RuMoSi4C6 (space group #156) was studied in PET-OMat-S (machine-learned potential), where its volume equals 11.1 Å³ per atom.
MgNiO2 (space group #47) (under uniaxial strain of -4.5% in the [001] direction) was studied in HSE, where its lattice constant a equals 2.993 Å, its lattice constant b equals 2.995 Å, its lattice constant c equals 3.988 Å, its density equals 5.342 g/cm³, its mean distance to the nearest neighbour equals 1.994 Å and its shortest distance from Mg to its first shell of neighbours equals 1.994 Å.
Within optB86b-vdW, CoSF (space group #156) is found to have a volume of 13.5 Å³ per atom.
Cs2NaIrCl6 (space group #225) (under uniaxial strain of +1.6% in the [110] direction) was studied in rev-vdW-DF2, where its energy relative to the unstrained cell equals -2.582 meV/atom and its uniaxial stress, positive in tension equals 0.542 GPa.
Ga3AlAsSb3 (space group #156) was studied in MVS, where its theoretical band gap equals 0.43 eV.
Within GGA-PBEsol, In3GaAlN5 (space group #160) (-1.5% biaxial strain parallel to (10-10)) is found to have a lowest optical phonon at the zone centre (negative if imaginary) of 54.33 cm⁻¹.
HfTiSn2C4 (space group #156) (-1% biaxial strain parallel to (11-20)) was studied in PET-OMAD-S (machine-learned potential), where its energy relative to the unstrained cell equals 2.322 meV/atom and its mean in-plane stress, positive in tension equals -2.400 GPa.
Within PET-OMAD-S (machine-learned potential), Ta2TiSi2C5 (space group #156) is found to have a lowest optical phonon at the zone centre (negative if imaginary) of 61.57 cm⁻¹.
Within GFN1-xTB (tight binding), Al3P2As (space group #186) is found to have a shear modulus (Hill average) of 34.09 GPa, a Young's modulus (Hill average) of 87.82 GPa, an elastic constant C11 of 119.7 GPa, an elastic constant C12 of 51.54 GPa, an elastic constant C13 of 35.38 GPa and an elastic constant C33 of 137.6 GPa.
Within HSE, Al2O3 (space group R-3) is found to have a volume of 8.9 Å³ per atom. Experiment gives Al2O3 (R-3c) a volume of 8.47 Å³/atom (diffraction).
Within r²SCAN, Cd3SSeTe (space group #44) (cell parameters taken from Hg3SSeTe) is found to have a theoretical smallest direct gap of 0.915 eV.
ZrGeO4 (space group #65) (-1.5% biaxial strain parallel to (001)) was studied in rigid-ion Morse (force field), where its energy relative to the unstrained cell equals 8.250 meV/atom and its mean in-plane stress, positive in tension equals -8.115 GPa.
Within mBEEF, Sr4ZnIn (space group P4/mmm) (-2.4% uniaxial strain along [001]) is found to have a density of states within about 0.2 eV of the Fermi level of 0.763 states/eV per atom.
Within MACE-MPA-0 (machine-learned potential), LiTiPtAl (space group F-43m) is found to have a lowest optical phonon at the zone centre (negative if imaginary) of 187.1 cm⁻¹.
MgZnSb2O7 (space group C2) was studied in GGA-PBEsol (remark: doubtful), where its hole mass (harmonic mean over directions) equals 5.155 m_e.
Within r2SCAN+SOC, Hf3Pb (space group #221) is found to have a theoretical band gap of 0.00 eV.